According to WC, corundum-type In2O3 (R-3c) has a volume of 13 Å³ per atom. As measured, it has a volume of 12.61 Å³/atom (diffraction).
According to PBE, HgBe₂SeTe₂ (I4̄m2) has a formation energy of -0.3 eV per atom.
At the revPBE level, Li4MoFe3P4 (Amm2) (-3% biaxial strain in the (100) plane) shows a density of states within about 0.4 eV of the Fermi level of 0.490 states/eV per atom, a spin polarisation near the Fermi level of -30.62 % and a largest spin moment on one atom of 1.343 μB.
At the r2SCAN level, ZrGeSiO₆ (P2) (pressure: 5 GPa) shows a volume of 17 Å³ per atom.
According to PET-MAD-S 1.6 (machine-learned potential), Li2O (Fm-3m) (+2% biaxial strain in the (111) plane) has a lowest optical phonon at the zone centre (negative if imaginary) of 419.6 cm⁻¹.
According to SCAN, wurtzite InN (P63mc) has a volume of 16 Å³ per atom. Measurements on InN (P63mc) find a volume of 15.39 Å³/atom (diffraction).
At the PBEsol level, Pt₂Sn₃ (P6₃/mmc) shows a volume of 21 Å³ per atom. When Pt2Sn3 (P63/mmc) is measured, the volume is 21.08 Å³/atom (diffraction).
At the GFN1-xTB (tight binding) level, AlB₅N₆ (P6̄2m) (biaxially strained by +4.5% in the (0001) plane, cell otherwise fixed) (remark: doubtful: it relaxed to a cell whose proportions differ from the given one's by over 8%) shows an energy relative to the unstrained cell of 99.28 meV/atom and a mean in-plane stress, positive in tension of 30.27 GPa.
At the PBEsol level, Na6Te5O (P31m) shows a volume of 30 Å³ per atom.
According to r2SCAN, BaCuRuAs₂ (I4̄m2) has a volume of 21 Å³ per atom.
According to r2SCAN, SnGe4C (P3m1) has a density of 5.521 g/cm³, a mean distance to the nearest neighbour of 2.270 Å, a lattice constant a of 3.884 Å, a lattice constant c of 9.696 Å and a mean distance from the C site to its 4 nearest neighbours of 2.225 Å.
At the rSCAN level, TiSSe (P6₃mc) shows a density of states within about 0.2 eV of the Fermi level of 0.206 states/eV per atom.
According to SevenNet-0 (machine-learned potential), MoCoNi₂ (Pmmm) (remark: not the ground state) has a shear modulus (Hill average) of 64.12 GPa, a Young's modulus (Hill average) of 176.1 GPa and a highest zone-centre vibration of the computed cell of 274.9 cm⁻¹.
At the HSE06@PBE level, Zn₂SSe (P3m1) (biaxially strained by +4.5% in the (0001) plane, cell otherwise fixed) shows a calculated smallest direct gap of 2.275 eV.
According to rev-vdW-DF2, Hf₂ZrC₃ (Cmmm) has a density of states within about 0.4 eV of the Fermi level of 0.138 states/eV per atom.
At the PET-MAD-S 1.6+D3(BJ) (machine-learned potential) level, InGa₃Te₄ (P3m1) shows a shear modulus (Hill average) of 15.61 GPa, a Young's modulus (Hill average) of 38.80 GPa, an elastic constant C11 of 69.31 GPa, an elastic constant C12 of 19.99 GPa, an elastic constant C13 of 9.55 GPa and an elastic constant C33 of 30.76 GPa.
According to PBE, an isolated sheet of Sn₃GeSe₄ has a mean distance to the nearest neighbour of 2.764 Å, a height between the outermost atoms of 2.490 Å, a lattice constant a of 7.226 Å and a mean distance from the Se site to its 4 nearest neighbours of 2.820 Å.
At the PBEsol level, a sheet of NiO2 (+3% biaxial strain in its plane) shows an electron affinity of 6.8 eV.
According to LDA, 4H-SiC (P6₃mc) ((0001) biaxial strain, ε = +1.5%) has a volume of 10 Å³ per atom. Measurements on unstrained SiC (R3m) find a volume of 10.33 Å³/atom (diffraction).
At the PBEsol level, Ti₂CN (R3̄m) ((0001) biaxial strain, ε = +1%) shows a lattice constant a of 3.032 Å, a lattice constant c of 14.65 Å, a density of 5.199 g/cm³, a mean distance to the nearest neighbour of 2.133 Å, a shortest distance from Ti to its first shell of neighbours of 2.131 Å and a longest distance from Ti to its first shell of neighbours of 2.138 Å.
According to SevenNet-0 (machine-learned potential), AlScSi₂O₇ (C2) (remark: without LO-TO splitting) has a highest zone-center phonon of 1066 cm⁻¹.
According to r2SCAN, V₂SbTe₂ (P6₃/mmc) has a calculated band gap of 0.0 eV.
According to MACE-MPA-0 (machine-learned potential), scheelite-type HfSiO₄ (I4₁/a) has a volume of 10 Å³ per atom. Experimentally, HfSiO4 (I41/amd) has a volume of 10.73 Å³/atom (diffraction).
At the PET-OMat-S (machine-learned potential) level, Al₄P₃As (Pm) shows a bulk modulus of 79 GPa.
According to PBE, PtNi₂CoAl₂ (P4mm) has a calculated band gap of 0.0 eV.
At the r2SCAN level, AgCu₄ (C2/m) shows a density of states within about 0.2 eV of the Fermi level of 0.287 states/eV per atom.
At the PET-OMat-S (machine-learned potential) level, ZrN (P6₃/mmc) shows a lowest optical phonon at the zone centre (negative if imaginary) of 114.2 cm⁻¹.
According to PBE, hexagonal close-packed Rb has a volume of 91 Å³ per atom. Experiment gives Rb (Im-3m) a volume of 88.70 Å³/atom (90 K, diffraction).
At the SevenNet-0 (machine-learned potential) level, AgCuAl₂ (P6̄m2) ((101̄0) biaxial strain, ε = +3%) shows a volume of 16 Å³ per atom.
At the MACE-MPA-0 (machine-learned potential) level, Ga₅AlAs₅Sb (P3m1) shows a formation energy of -0.3 eV per atom.
According to rev-vdW-DF2, RePt₃SSe₇ (P3m1) has a density of states within about 0.4 eV of the Fermi level of 0.417 states/eV per atom.
According to SevenNet-l3i5 (machine-learned potential), PtNiGe (P6₃/mmc) (remark: without LO-TO splitting) has a highest zone-center phonon of 245 cm⁻¹.